| compound | space group | case | method | remark | result | measured |
|---|---|---|---|---|---|---|
| Pt3Au | Pm-3m | - | revPBE | - | DOS within ~0.2 eV of E_F 1.115 states/eV per atom | - |
| orthorhombic BC2P | #17 | - | DFT (PBE) | - | m_e* 0.41 mₑ | - |
| Hf2SnSiO8 | Cmm2 | - | DFT-LDA | doubtful: it includes the strain energy of another functional's geometry | E_form -3.07 eV atom⁻¹ | - |
| zincblende indium(III) phosphide | #216 | - | DFT (PBEsol) | - | unit-cell parameter a 5.881 Å; density 4.760 g/cm³; mean nearest-neighbour (NN) spacing 2.547 Å | a = 5.87 Å (300 K), density 4.81 g/cm³ (cubic, 300 K) |
| HfSnW2N4O4 | Cm | - | DFT (PBE) | - | E_form -1.32 eV atom⁻¹ | - |
| orthorhombic HgBe3S2Se2 | #25 | - | DFT (r2SCAN) | - | calculated smallest direct gap 1.874 eV | - |
| trigonal CSi5 | #156 | - | GFN1-xTB (tight binding) | - | shear modulus (VRH average) 43.92 GPa; aggregate Young's modulus Y (VRH) 113.6 GPa; elastic stiffness coefficient c11 136.3 GPa; elastic stiffness coefficient c12 69.53 GPa; elastic stiffness coefficient c13 51.70 GPa; elastic stiffness coefficient c33 215.3 GPa | - |
| monoclinic BeCd2ZnSe4 | #6 | - | DFT (PBEsol) | - | m_e* 0.10 mₑ | - |
| monoclinic ZnC2S4 | #14 | -1% [001] uniaxial strain | DFT-LDA | - | calculated bandgap energy 0.00 eV | - |
| orthorhombic MnFe2 | #69 | (010)-plane biaxial strain: -0.8% | DFT (PBE) | - | volume 11.1 A^3/atom | - |
| cubic Au4AsF | #215 | - | DFT (PBEsol) | doubtful | E_form 0.19 eV atom⁻¹ | - |
| rhombohedral YScIn2N4 | #166 | R-3m site ordering, fraction of unlike pairs = 33% | DFT-LDA | - | m_e* 0.36 mₑ | - |
| AlGaO3 | R3c | +1% biaxial strain in the (11-20) plane | PBE+D3(BJ) | - | calculated smallest direct gap 3.914 eV | AlGaO3 (alloy, R-3c): band gap 6.45 eV (film, XPS energy-loss onset) |
| orthorhombic CdZn3 | #25 | +1.6% [010] uniaxial strain | MACE-MPA-0 (machine-learned potential) | - | volume 17.0 A^3/atom | - |
| tetragonal NaBaInP2 | #115 | - | PET-OMAD-S (machine-learned potential) | without LO-TO splitting | highest-frequency Γ mode without LO–TO splitting 275 1/cm | - |
| monoclinic Ca2HfTeO6 | #12 | - | SevenNet-l3i5 (machine-learned potential) | - | lowest optical-branch frequency at the BZ center (negative for an imaginary mode) -201.5 1/cm | - |
| hexagonal Zn3HgTe4 | #186 | - | DFT (PBEsol) | - | elastic stiffness coefficient c13 27.60 GPa; elastic stiffness coefficient c33 92.88 GPa; elastic stiffness coefficient c44 17.17 GPa | - |
| trigonal W3MoS7Se | #156 | -0.5% [1-100] uniaxial strain | GFN1-xTB (tight binding) | - | hole eff. mass (directional harmonic avg.) 0.769 mₑ; strain energy per atom 0.249 meV/atom; uniaxial stress σ (positive in tension) -0.921 GPa | - |
| rhombohedral Sn2GeSi2 | #160 | - | DFT (r2SCAN) | - | E_form 0.14 eV atom⁻¹ | - |
| rhombohedral AuInSSe | #160 | under 2 GPa | PET-MAD-S 1.6 (machine-learned potential) | - | volume 20.6 A^3/atom | - |
| tetragonal WMoO6 | #123 | - | DFT-LDA | - | DOS within ~0.2 eV of E_F 0.081 states/eV per atom | - |
| monoclinic Sn2Ge3Si3 | #8 | - | MACE-MPA-0 (machine-learned potential) | - | B_0 65 GPa | - |
| half-Heusler MnPtSn | F-43m | - | DFT (PBEsol) | - | magnetic moment per atom 1.18 μB/atom | saturation moment per atom 1.14 μB (C1b) |
| Au3Ga3Sb2 | Pmm2 | - | DFT (PBE) | - | DOS within ~0.2 eV of E_F 0.391 states/eV per atom | - |
| silicon diselenide | - | freestanding sheet | MACE-MPA-0 (machine-learned potential) | - | mean 2D Young's modulus 74.59 N/m | - |
| tetragonal Co2Pd3Si10 | #139 | (001)-plane biaxial strain: +0.8% | DFT (PBEsol) | - | unit-cell parameter a 3.851 Å; c-axis length 29.09 Å; density 5.528 g/cm³; mean nearest-neighbour (NN) spacing 2.381 Å; minimum first-shell coordination distance d_min of Co 2.294 Å; distance from cobalt to the furthest atom in its first coordination sphere 2.344 Å | - |
| 2H-silicon carbide | #186 | - | optB88-vdW | - | shear modulus (VRH average) 188.2 GPa; aggregate Young's modulus Y (VRH) 435.6 GPa; elastic stiffness coefficient c11 497.0 GPa; elastic stiffness coefficient c12 97.77 GPa; elastic stiffness coefficient c13 44.27 GPa | SiC (alpha, P63mc): shear modulus 178 GPa (ceramic, 298 K, sintered, >98 wt% SiC, bulk density 3.14-3.18 g/cm3); SiC (phase not stated): Young's modulus 440 GPa (298 K) |
| trigonal NiRhAsBi | #156 | - | DFT-LDA | - | DOS within ~0.2 eV of E_F 0.685 states/eV per atom; ⟨v_F⟩ 5.007 10⁵ m/s | - |
| alpha-magnesium bismuthide | - | - | DFT (PBEsol) | - | B_0 40 GPa | bulk modulus 37 GPa (trigonal CaAl2Si2-type, 300 K, equation of state fit to powder XRD) |
| tetragonal Nd2SbO2 | #139 | (110)-plane biaxial strain: +2% | DFT (PBE) | doubtful: the cell may not be fully relaxed | mean in-plane stress (negative in compression) 1.896 GPa | - |
| monoclinic HfZrTi2S8 | #6 | - | CHGNet 0.3.0 (machine-learned potential) | - | volume 19.2 A^3/atom | - |
| δ-WN | P-6m2 | +0.8% uniaxial strain along [1-100] | DFT-LDA | - | DOS within ~0.2 eV of E_F 0.480 states/eV per atom; ⟨v_F⟩ 7.402 10⁵ m/s; strain energy per atom 1.141 meV/atom; uniaxial stress σ (positive in tension) 4.567 GPa | - |